crystal  symmetry  case  theory  remark  result  lab value
HfTaNb2C4  P4/mmm, tetragonal  tantalum-site tin, 1/4 substitution  PBEsol  -  N(E) within ~0.4 eV of EF 0.312 states/eV per atom  -
zincblende InSb  F-43m, cubic  -  r2SCAN  -  volume 35.3 A^3/atom  volume = 33.85 Å³/atom (diffraction)
Hf3ZrN4  Imm2, orthorhombic  -  PBE  -  computed band gap 0.00 eV  -
VMnB2  Amm2  -  PBEsol  -  magnetization M 0.33 μ_B/atom  -
α-Pb3V2O8  -  lead-site aluminum (8-fold site), 1/6 substitution  PBE  -  computed width of the largest electronic gap close to EF 2.298 eV; computed energy of the lowest unoccupied state relative to the highest occupied state 0.000 eV  -
AgCl  -  film, in (001) orientation,, approximately 11 Å thick, with Li on the outermost Ag sites  PBEsol  -  average nearest-neighbor distance 2.527 Å; height difference Δz between the highest and lowest atoms 8.105 Å; nearest-neighbor distance between a substituted site and the rest of the film 2.433 Å  -
NaMgF3  Pnma  -  PBEsol  -  cell parameter a 5.508 Å; cell length b 7.676 Å; c 5.365 Å; D_calc 3.054 g/cm3; average nearest-neighbor distance 2.050 Å; shortest interatomic distance 1.987 Å  a = 5.483, b = 7.647, c = 5.342 Å (175 K, diffraction, on the paper's own axes), density = 3.058 g/cm³ (neighborite, perovskite type, Pcmn, X-ray density)
BaPbGe2  C2/m, monoclinic  -  r2SCAN  -  Pb–neighbour distance averaged over the 12 closest atoms 3.412 Å; Ge–neighbour distance averaged over the 12 closest atoms 3.404 Å  -
LiZnP  F-43m  -  r2SCAN  -  volume 15.5 A^3/atom  volume = 16.08 Å³/atom (diffraction)
Sn2GeSiO8  Cmmm  neutral O vacancy (next to 1 Si), 24-atom cell, from the pure elements  WC  doubtful: it includes the strain energy of another functional's geometry  E_f 3.31 eV  -
Nb2Br7Cl  Cm  -  PBE+D3(BJ)  -  conduction-band effective mass 1.73 m₀  -
orthorhombic InS  -  -  HSE06  -  computed band gap 1.62 eV  band gap = 1.9 eV (single crystal, 300 K, optical measurements)
ZrTa4C5  C2/m, monoclinic  tantalum-site titanium (site 2 of 2), 1/12 substitution  SevenNet-l3i5 (machine-learned potential)  -  energy of substitution -0.77 eV  -
InGaSSe  R3m, rhombohedral  free-standing 2D crystal, 3 layers thick  HSE06  doubtful  VBM depth below vacuum 6.18 eV  -
AgInS2(0 1 0) surface  Pna21, orthorhombic  12.3-Å-thick slab  SCAN  -  VBM depth below vacuum 6.05 eV  -
W3MoN4  Cm, monoclinic  nitrogen-site boron (next to 6 W), 1/12 substitution  PBE  -  N(E) within ~0.4 eV of EF 0.491 states/eV per atom  -